Within PBE+U, LaInV₂O₈ (space group I-4m2, #119) is found to have a calculated band gap of 2.59 eV. ordered CdS₀.₅Se₀.₅ (space group P3m1, #156) was studied in PET-OMAD-S (machine-learned potential), where its lowest zone-center optical phonon frequency (negative if imaginary) equals 36.25 cm-1. A two-dimensional structure of ordered MoSe₁.₇₅S₀.₂₅ was studied in PBE0@PBE, where its calculated minimum direct band gap equals 2.717 eV. In experiments on Ni3Fe (Pm-3m), the volume is 11.14 Å³/atom (diffraction). Within GGA-PBEsol, L12 Ni₃Fe (space group Pm-3m, #221) is found to have an average volume per atom of 10.6 Å3/atom. Within rev-vdW-DF2, ordered MoSe₁.₇₅Te₀.₂₅ (space group Cm, #8) (-1% strain applied along the [001] axis) is found to have a calculated minimum direct band gap of 1.052 eV. Al₂O₃ (aluminum oxide) (space group R-3, #148) (+2% strain applied along the [0001] axis) was studied in GGA-PBEsol (remark: doubtful), where its directionally averaged hole effective mass (harmonic mean) equals 2.071 m0. Within LAK, Mo3TiN4 (space group R-3m) (on the lattice of Zr3TiN4) is found to have a calculated band gap of 0.00 eV. A two-dimensional structure of SnSe (tin monoselenide) (biaxially strained in plane by -1%) was studied in revPBE (remark: doubtful), where its me* equals 0.15 m0. Measurements on unstrained CdTe (F-43m) find a volume of 34.01 Å³/atom (diffraction). Within SCAN, zinc-blende cadmium telluride (space group F-43m, #216) (+1% strain applied along the [001] axis) is found to have an average volume per atom of 34.5 Å3/atom. Sr₂SnTiO₆ (space group Pmm2, #25) was studied in DFT-LDA, where its average volume per atom equals 12.2 Å3/atom. Within GGA-PBE, ZnSnO3 (space group Pnma) is found to have a ΔHf of -1.45 eV per atom. Within GGA-PBE, V₁₀ZnSn₇ (space group P-31m, #162) is found to have a lattice parameter along the a axis of 8.079 angstrom and a c of 5.386 angstrom. In experiments on NaCl (Fm-3m), the band gap is 8.8 eV (single crystal, approximate, from Wannier-Mott exciton series limit). Within GW (G₀W₀@LDA), rock-salt sodium chloride is found to have a calculated minimum direct band gap of 7.998 eV. Within GGA-PBEsol, BaCaCd2Si2 (space group Pmm2) is found to have an average volume per atom of 26.5 Å3/atom. Within r²SCAN, a sheet of TiSe2 (-3% biaxial strain in its plane) is found to have a WF of 5.39 eV. In experiments on Ta2O5 (Amm2), the band gap is 4.0 eV (powder, diffuse reflectance). Within PBEsol0, Ta2O5 (space group Pmmn) is found to have a calculated minimum direct band gap of 4.788 eV. Experiment gives GaAs (F-43m) at ambient pressure a volume of 22.59 Å³/atom (diffraction). SC16 gallium arsenide (1.5 GPa) was studied in GFN1-xTB (tight binding), where its average volume per atom equals 21.5 Å3/atom. ordered In₀.₆Sc₀.₄N (space group R-3m, #166) was studied in PET-OMAD-S+D3(BJ) (machine-learned potential), where its ΔHf equals -0.84 eV per atom. Within HSE06@PBE, PbNb₂O₆ (lead metaniobate) (space group R3, #146) is found to have a calculated minimum direct band gap of 4.603 eV. Ti₂CO₂ (space group I-4m2, #119) was studied in GGA-PBE, where its lowest zone-center optical phonon frequency (negative if imaginary) equals 146.0 cm-1. Within rVV10, ScGe2GaTe5 (space group P3m1) is found to have an average volume per atom of 29.5 Å3/atom. In₂B₃N₅ (space group Imm2, #44) was studied in r²SCAN, where its lattice parameter along the a axis equals 2.875 angstrom, its lattice parameter b equals 14.23 angstrom, its c equals 4.399 angstrom, its density equals 6.126 g cm⁻³ and its mean NN distance equals 1.692 angstrom. Measurements on unstrained LiGaO2 (Pna21) find a volume of 10.75 Å³/atom (diffraction). Within LAK, LiGaO₂ (lithium gallate) (space group P4/mmm, #123) (+0.8% strain applied along the [001] axis) is found to have an average volume per atom of 8.6 Å3/atom. Within PET-MAD-S 1.6 (machine-learned potential), CdZnTe2 (space group P3m1) is found to have an arithmetic mean of the Voigt and Reuss shear moduli of 14.02 GPa, an isotropic Young's modulus in the Voigt–Reuss–Hill (VRH) scheme of 37.81 GPa, an elastic constant C11 of 61.23 GPa, an elastic constant C12 of 31.21 GPa, an elastic constant C13 of 27.37 GPa and an elastic constant C33 of 80.50 GPa. Within r²SCAN, CoAg (space group Pm-3m, #221) (remark: doubtful: it includes the strain energy of another functional's geometry) is found to have a relative total energy (Cmmm phase taken as zero) of 149.5 meV per atom. Li2PdGa (space group F-43m) was studied in MS2, where its average volume per atom equals 13.7 Å3/atom. ordered Ga₀.₅Al₀.₅N (space group P3m1, #156) (+3% (0001) biaxial strain) was studied in GGA-PBEsol, where its me* equals 0.22 m0. ordered W₀.₃₇₅Mo₀.₆₂₅N (space group P3m1, #156) (+2% (0001) biaxial strain) was studied in PET-OMat-S (machine-learned potential), where its E(ε) − E(0) equals 12.54 meV per atom and its mean in-plane stress (negative in compression) equals 9.753 GPa. When CdO (Fm-3m) is measured, the volume is 12.95 Å³/atom (diffraction). Within DFT-LDA, CdO (cadmium oxide) (space group Fm-3m, #225) is found to have an average volume per atom of 12.7 Å3/atom. Within GLLB-SC, alpha-quartz germania (space group P3₂21, #154) (remark: doubtful) is found to have a directionally averaged hole effective mass (harmonic mean) of 4.505 m0. Within DFT-LDA, CuCd4As3 (space group P-6m2) is found to have a density of electronic states g(E) within roughly 0.2 eV on either side of the Fermi level of 0.329 states/eV per atom. Fe3Co4Ni2Ga3 (space group P-3m1) was studied in GGA-PBE, where its magnetization M equals 1.18 μB/atom.